compound; space group; case; functional; remark; calculated band gap Eg [eV]; measured
Pt; Fm-3m; at 10 GPa; GGA-PBE; -; 0.00; Pt (Fm-3m) at ambient pressure: band gap 0 eV (a metal, no gap)
ordered Mg0.5Zn0.5O; Pmn2_1; -; optB88-vdW; -; 1.88; Mg0.5Zn0.5O (alloy): band gap 4.5 eV (film)
Nb2WTiO8; Pm; -; TPSS; -; 0.00; -
tantalum pentoxide (Ta2O5); Cmmm; under uniaxial strain of -1.6% in the [001] direction; HSE06@PBE; -; 4.00; unstrained Ta2O5 (phase not stated): band gap 3.9 eV
AlAsInP; R3m; -; PBE0@PBE; -; 2.15; -
ordered Ge0.125Si0.875C; P3m1; under uniaxial strain of +0.75% in the [0001] direction; HSE06@PBE; -; 2.87; -
Al2In2N3Sb; P3m1; under 1 GPa; r2SCAN+D4; -; 0.00; -
wurtzite aluminum nitride; P6_3mc; -; GGA-PBEsol; -; 4.11; band gap 6.2 eV (adamantine, 300 K)
Sc3In2N5; I4/mmm; +1.5% biaxial strain in the (001) plane; HSE; doubtful: the k-points may have missed a band edge, or a crossing of bands; 1.46; -
mercury indium sulfide (HgIn2S4); I-4; under 2 GPa; HSE06@PBE; -; 1.95; HgIn2S4 (Fd-3m) at ambient pressure: band gap 1.67 eV (10 K, optical transmission)
ordered MoS1.75Se0.25; Cm; -; PBE+D2; -; 0.86; -
germanium dioxide (GeO2); Pa-3; -; HSE; -; 2.37; GeO2 (rutile, P42/mnm): optical gap 5.35 eV (direct-allowed transition)
ordered In0.5Al0.5N; P3m1; -; GW (G0W0@PBE); -; 1.52; In0.5Al0.5N (alloy, wurtzite, P63mc): optical gap 2.56 eV (film, sputtered on sapphire, degenerate n-type 10^20-10^21 cm-3, Burstein-Moss shifted)
ordered Zr0.25Hf0.75O2; Cmmm; at the lattice parameters of ZrTi3O8; B3LYP; -; 6.13; -
NbPtS4; -; sheet, +2.4% biaxial strain in its plane; GGA-PBEsol; -; 0.00; -
PtPdSi2; P21/m; -; r2SCAN+rVV10; -; 0.00; -
α-germanium telluride; R3m; -; DFT-LDA; -; 0.38; optical gap 0.8 eV (crystalline, approximate absorption edge, probably Burstein-shifted above the true gap)
Mg2Cd2ZnHgTe6; C2; +1% biaxial strain in the (100) plane; B3LYP; -; 1.90; -
HfO6Pb2Sn; P4/mmm; -; HSE06@PBE; -; 3.63; -
WMoS2Te2; P3m1; +4.5% shear strain between [1-100] and [0001]; optB88-vdW; -; 0.00; -
Cl5Cs3Zn; I4/mcm; -; HSE06@PBE; -; 5.86; -
silica (SiO2); I4_1/amd; -; PBE+D3(BJ); -; 5.89; SiO2 (phase not stated): band gap 9.0 eV (indirect)
Ge5Si; P-3m1; -3% isotropic strain within the (0001) plane; r²SCAN; -; 0.16; -
cubic lithium iodide; -; under 1 GPa; GW (G0W0@PBE); -; 5.98; LiI (rock salt, Fm-3m) at ambient pressure: band gap 6.1 eV (mostly low-temperature values)
hexagonal diamond silicon; P6_3/mmc; -; GGA-PBEsol; -; 0.35; band gap 1.2 eV (4-layer polytype, optical transmission)
wurtzite aluminum antimonide; -; +0.5% isotropic strain within the (11-20) plane; HSE; -; 1.47; unstrained AlSb (phase not stated): band gap 1.6 eV (indirect, approximate absorption edge, optical absorption)
AlAsGaSb3; Imm2; -; PW91; -; 0.00; -
trirutile-type lithium hexafluorotitanate; -; under uniaxial strain of -1.5% in the [100] direction; GGA-PBE; -; 4.52; -
Ruddlesden-Popper barium orthostannate; -; -1.5% isotropic strain within the (110) plane; LAK; -; 3.98; -
AlInO3; R3c; -0.5% isotropic strain within the (10-10) plane; GW (G0W0@PBEsol); -; 3.87; -
BaO9Pb3Sr2; P-3m1; -; HSE; -; 0.00; -
CuPt-ordered GaP0.5As0.5; R3m; -; DFT-LDA; -; 0.92; GaP0.5As0.5 (alloy, F-43m): band gap 2.0 eV (300 K)